Computed values

Compound; Space group; Case; Theory; Remark; Result; lab value
tantalum pentoxide (Ta2O5); Pmm2, orthorhombic; +1.2% (001) biaxial strain; PBEsol; -; "longest center-to-vertex distance in the O coordination polyhedron 2.114 Å; lattice strain Δd/d_0 of the (001) planes -0.716 %"; -
gallium phosphide (GaP); -; -1% (110) biaxial strain; LDA; -; theoretical E_g (direct) 1.808 eV; unstrained GaP (F-43m): smallest direct gap 2.77 eV (E0 transition)
InGaO3; R32, rhombohedral; -; LDA; -; formation energy from the elements -2.00 eV atom⁻¹; -
CdPb; P-6m2, hexagonal; -; PET-MAD-S 1.6 (machine-learned potential); -; volume per atom 27.5 Å^3/atom; -
IrBi3; Im-3, cubic; -; PBEsol; -; "near-Fermi-level density of states (DOS, window half-width ≈ 0.4 eV) 0.323 states/eV per atom; polycrystalline shear modulus in the Voigt-Reuss-Hill approximation 43.06 GPa; Young's modulus (Voigt–Reuss–Hill average) 110.8 GPa; second-order elastic constant C11 163.7 GPa; second-order elastic constant C12 47.91 GPa; second-order elastic constant C44 35.28 GPa"; -
GaBN2; P3m1, trigonal; -; GW (G0W0@PBE); -; theoretical electronic band gap 4.77 eV; -
RuGe; Pm-3m, cubic; cell parameters taken from RuSi; PBEsol; -; "polycrystalline shear modulus in the Voigt-Reuss-Hill approximation 132.5 GPa; Young's modulus (Voigt–Reuss–Hill average) 354.4 GPa; second-order elastic constant C11 612.7 GPa; second-order elastic constant C12 236.7 GPa; second-order elastic constant C44 104.6 GPa; Poisson's ratio (Voigt–Reuss–Hill average) 0.337"; -
ZrTi2TaSi8; Pmm2; -; r2SCAN; -; theoretical electronic band gap 0.00 eV; -
L10 PdZn; P4/mmm; +1% uniaxial strain along [100]; PBE; -; theoretical electronic band gap 0.00 eV; -
ThNi2H2; P6/mmm, hexagonal; -; r2SCAN; without LO-TO splitting; highest-frequency Γ mode without LO–TO splitting 1028 1/cm; -
ordered W0.5Mo0.5Se1.5Te0.5; -; sheet, uniaxial Δa/a_0 = +1.5%, with a the shortest lattice vector; rev-vdW-DF2; doubtful; ionisation energy 5.52 eV; -
zinc-blende MgSe; F-43m; -; WC; -; formation energy from the elements -1.23 eV atom⁻¹; MgSe (rocksalt, Fm-3m): formation enthalpy -272.3 kJ/mol (298 K)
silver iodide (AgI); Fm-3m, cubic; -0.8% (001) biaxial strain; GLLB-SC; -; theoretical E_g (direct) 2.923 eV; unstrained AgI (P63mc): band gap 2.8 eV
silica (SiO2); P6422, hexagonal; -; LAK; -; theoretical electronic band gap 6.03 eV; SiO2 (phase not stated): band gap 8.95 eV
NaLiSn4As4; P2/m; +0.8% biaxial strain in the (001) plane; PBE; -; volume per atom 25.8 Å^3/atom; -
Pb3Si3C2; P3m1, trigonal; -; PET-OMat-S (machine-learned potential); -; formation energy from the elements 0.34 eV atom⁻¹; -
ordered NaMg0.5Cd0.5; P63/mmc, hexagonal; +1.5% strain applied along the [1-100] axis; PBE; -; "near-Fermi-level density of states (DOS, window half-width ≈ 0.2 eV) 0.500 states/eV per atom; E_strain 0.990 meV atom⁻¹; tension-positive uniaxial stress 0.347 GPa"; -
ordered Cd0.5Hg0.5S0.5Se0.5; P3m1, trigonal; -2% (0001) biaxial strain; Stillinger-Weber (force field); -; lowest zone-centre optic mode frequency (negative when imaginary) 64.92 1/cm; -
ZrTaC2; Pmmm, orthorhombic; -; PBEsol; -; near-Fermi-level density of states (DOS, window half-width ≈ 0.2 eV) 0.387 states/eV per atom; -
Hf2SiO; R-3m; -; LDA; -; volume per atom 14.5 Å^3/atom; -
full-Heusler FeCo2Si; -; +1% (001) biaxial strain; PW91; -; magnetic moment per atom 1.29 μB/atom; unstrained FeCo2Si (L2_1, Fm-3m): saturation moment per atom 1.5 μB (ordered bulk samples)
Au3Ag3Sn2; Amm2; -3.6% biaxial strain in the (001) plane, other dimensions held; MACE-MPA-0 (machine-learned potential); -; "E_strain 28.36 meV atom⁻¹; mean biaxial stress (tension positive) -7.315 GPa"; -
LuYO3; P3m1, trigonal; -; SevenNet-l3i5 (machine-learned potential); -; lowest zone-centre optic mode frequency (negative when imaginary) 112.3 1/cm; -
PtPdSi2; Pmn21, orthorhombic; +3% strain along [010], no Poisson relaxation; r2SCAN; -; "near-Fermi-level density of states (DOS, window half-width ≈ 0.2 eV) 0.235 states/eV per atom; E_strain 10.49 meV atom⁻¹; tension-positive uniaxial stress 7.130 GPa"; -
NbRu2IrO8; Cmm2, orthorhombic; -; PET-OMat-S (machine-learned potential); -; compression modulus 238 GPa; -
AuPd3In4; P3m1, trigonal; cell parameters taken from AuCu3In4; PBEsol; -; near-Fermi-level density of states (DOS, window half-width ≈ 0.2 eV) 0.333 states/eV per atom; -
CoNiSi2; Pmn21, orthorhombic; -1% (001) biaxial strain; LDA; -; "near-Fermi-level density of states (DOS, window half-width ≈ 0.2 eV) 0.329 states/eV per atom; E_strain 2.677 meV atom⁻¹; mean biaxial stress (tension positive) -3.848 GPa"; -
platinum silicide (PtSi); P213, cubic; -; PW91; -; near-Fermi-level density of states (DOS, window half-width ≈ 0.2 eV) 0.255 states/eV per atom; -
Co4Pd; Cmcm, orthorhombic; -1.5% strain applied along the [100] axis; PBE; -; magnetic moment per atom 1.45 μB/atom; -
B2 ScAl; Pm-3m; +1.5% biaxial strain in the (111) plane; PBEsol; -; "near-Fermi-level density of states (DOS, window half-width ≈ 0.2 eV) 0.421 states/eV per atom; mean magnitude of the group velocity on the Fermi surface 4.510 10⁵ m/s; E_strain 5.537 meV atom⁻¹; mean biaxial stress (tension positive) 3.023 GPa"; -
ordered Ge0.25Si0.75; P-4m2, tetragonal; -; vdW-DF-cx; -; Debye temperature from elastic constants 512.1 K; -
LiInC12; P6/mmm, hexagonal; -; PET-MAD-S 1.6 (machine-learned potential); -; formation energy from the elements -0.03 eV atom⁻¹; -